Task: estimate the PBE+D3(BJ) result for indium(III) nitride (remark: without LO-TO splitting).
Answer: top optical phonon 541 cm⁻¹
As measured, InN (F-43m) has a highest zone-centre phonon of 457 cm⁻¹ (film, Raman scattering).

Task: estimate the MACE-MPA-0 (machine-learned potential) result for tetragonal Pb2ZrSnO6 (No. 123) (remark: without LO-TO splitting).
Answer: top optical phonon 710 cm⁻¹

Q: What does PBE+D3(BJ) give for hexagonal ordered GaTe0.5S0.5 (No. 187) (biaxially strained by +1.5% in the (0001) plane, cell otherwise fixed) (remark: without LO-TO splitting)?
A: The top optical phonon is 297 cm⁻¹.

Task: estimate the DFT (PBEsol) result for cubic LiSnBi (No. 216) (remark: without LO-TO splitting).
Answer: top optical phonon 179 cm⁻¹

Q: What does CHGNet 0.3.0 (machine-learned potential) give for tetragonal Fe2SbO5 (No. 141) (remark: without LO-TO splitting)?
A: The top optical phonon is 738 cm⁻¹.

Q: What does GFN1-xTB (tight binding) give for CuAu-ordered Ga0.5Al0.5As (biaxially strained by +2% in the (001) plane, cell otherwise fixed) (remark: without LO-TO splitting)?
A: The top optical phonon is 306 cm⁻¹.

Q: What does DFT (PBEsol) give for rutile germanium oxide (biaxial ε_∥ = -1%, (001) plane) (remark: without LO-TO splitting)?
A: The top optical phonon is 836 cm⁻¹.
Measurements on unstrained GeO2 (rutile-type, P42/mnm) find a highest zone-centre phonon of 873 cm⁻¹ (300 K, micro-Raman spectroscopy).

Task: estimate the SevenNet-l3i5 (machine-learned potential) result for rhombohedral ScBi2FeO6 (No. 146) (remark: without LO-TO splitting).
Answer: top optical phonon 613 cm⁻¹

Task: estimate the PET-OMAD-S (machine-learned potential) result for a 2D sheet of MoSSe (isotropic in-plane strain of +2.4%) (remark: without LO-TO splitting).
Answer: top optical phonon 418 cm⁻¹

Q: What does PET-OMat-S (machine-learned potential) give for rhombohedral Au3PS3 (No. 161) (remark: without LO-TO splitting)?
A: The top optical phonon is 417 cm⁻¹.

Q: What does MACE-MPA-0 (machine-learned potential) give for PbCdSnH2 (P3m1) (remark: without LO-TO splitting)?
A: The top optical phonon is 1340 cm⁻¹.

Task: estimate the PET-OMAD-S+D3(BJ) (machine-learned potential) result for chalcopyrite copper gallium selenide (No. 122) (uniaxial strain ε = +1% along [001]) (remark: without LO-TO splitting).
Answer: top optical phonon 253 cm⁻¹
In experiments on unstrained CuGaSe2 (chalcopyrite, I-42d), the highest zone-centre phonon is 273 cm⁻¹ (single crystal, E mode, Raman).

Task: estimate the DFT (PBEsol) result for IrPt (P4/mmm) (remark: without LO-TO splitting).
Answer: top optical phonon 194 cm⁻¹

Task: estimate the PBE+D3(BJ) result for CaF2 (Fm-3m) (remark: without LO-TO splitting).
Answer: top optical phonon 319 cm⁻¹
Measurements on CaF2 (Fm-3m) find a highest zone-centre phonon of 323 cm⁻¹ (fluorite, single crystal, 300 K, Raman spectroscopy).

Q: What does DFT (PBE) give for trigonal Sn6O (No. 163) (remark: without LO-TO splitting)?
A: The top optical phonon is 116 cm⁻¹.

Q: What does DFT (PBE) give for B2 cesium chloride (biaxially strained by +1.5% in the (001) plane, cell otherwise fixed) (remark: without LO-TO splitting)?
A: The top optical phonon is 68 cm⁻¹.
Experimentally, CsCl (Pm-3m) has a highest zone-centre phonon of 101 cm⁻¹ (film, far-infrared transmission).